Computed values

The (100) facet of HB$_3$O$_5$ (P2$_1$, monoclinic) was studied in r2SCAN meta-GGA, where its ionization potential (IP) equals 8.72 eV.
Within r2SCAN meta-GGA, the (100) facet of Y$_2$Be$_2$ZrO$_7$ (P$\bar{4}$2$_1$m, tetragonal) is found to have an ionization potential (IP) of 6.62 eV.
The (110) facet of rutile MgF$_2$ (P4$_2$/mnm, tetragonal) was studied in r2SCAN meta-GGA, where its ionization potential (IP) equals 9.29 eV.
Within r2SCAN meta-GGA, the (001) facet of LaZrF$_7$ (P2$_1$, monoclinic) is found to have an ionization potential (IP) of 10.34 eV.
Within r2SCAN meta-GGA, the (001) surface of K2NiF4-type Ca2SiO4 (I4/mmm) is found to have an ionization potential (IP) of 4.07 eV.
Within r²SCAN+rVV10, the (20$\bar{1}$) facet of InSe (C2/m, monoclinic) is found to have an ionization potential (IP) of 5.79 eV.
Within r2SCAN meta-GGA, the (01$\bar{1}$2) facet of NaHF$_2$ (R$\bar{3}$m, rhombohedral) is found to have an ionization potential (IP) of 8.72 eV.
The (110) surface of MnTe (F-43m) was studied in r²SCAN+rVV10, where its ionization potential (IP) equals 5.81 eV. Experiment gives MnTe (P63mc) an ionisation energy of 5 eV (film, UPS work function plus XPS valence-band maximum).
Within r²SCAN+rVV10, the (102) facet of HgBeSe$_2$ (I$\bar{4}$2d, tetragonal) is found to have an ionization potential (IP) of 5.94 eV.
The (110) facet of alpha-PbO2-type ZnF$_2$ was studied in r²SCAN+rVV10, where its ionization potential (IP) equals 8.50 eV.
The (131) facet of PbHg$_2$F$_6$ (Cmce, orthorhombic) was studied in r2SCAN meta-GGA, where its ionization potential (IP) equals 7.26 eV.
Within r2SCAN meta-GGA, the (001) facet of alumotantite (AlTaO$_4$) is found to have an ionization potential (IP) of 8.13 eV.
Within r2SCAN meta-GGA, the (131) facet of Hg$_2$XeF$_6$ (Cmce, orthorhombic) is found to have an ionization potential (IP) of 7.59 eV.
Within r²SCAN+rVV10, the (101) surface of Mn3Te2Cl4 (Pnnm) is found to have an ionization potential (IP) of 5.55 eV.
Within r²SCAN+rVV10, the (20$\bar{1}$) facet of Na$_2$Sn$_2$Se$_3$ (C2/c, monoclinic) is found to have an ionization potential (IP) of 4.92 eV.
Within r2SCAN meta-GGA, the (101) facet of BiPO$_4$ (Pnma, orthorhombic) is found to have an ionization potential (IP) of 6.20 eV.
The (10$\bar{1}$) facet of HfTi$_2$O$_6$ (C2/m, monoclinic) was studied in r2SCAN meta-GGA, where its ionization potential (IP) equals 7.22 eV.
Within r2SCAN meta-GGA, the (100) surface of LaNiSb (F-43m) (no spin) is found to have an ionization potential (IP) of 3.39 eV.
Within r²SCAN+rVV10, the (100) facet of PdS$_2$O$_7$ (P2$_1$/c, monoclinic) is found to have an ionization potential (IP) of 7.36 eV.
Within r2SCAN meta-GGA, the (010) facet of CsAgI$_2$ (C2/c, monoclinic) is found to have an ionization potential (IP) of 5.54 eV.
Within r2SCAN meta-GGA, the (111) facet of RbPO$_3$ (C2/c, monoclinic) is found to have an ionization potential (IP) of 6.76 eV.
Within r²SCAN+D4, the (001) facet of β′-As$_2$Te$_3$ is found to have an ionization potential (IP) of 4.92 eV.
Within r2SCAN meta-GGA, the (010) facet of Mg$_2$ZrB$_4$O$_{10}$ (Pc, monoclinic) is found to have an ionization potential (IP) of 7.32 eV.
The (010) facet of RuTaO$_5$ (Pbam, orthorhombic) was studied in r2SCAN meta-GGA, where its ionization potential (IP) equals 6.02 eV.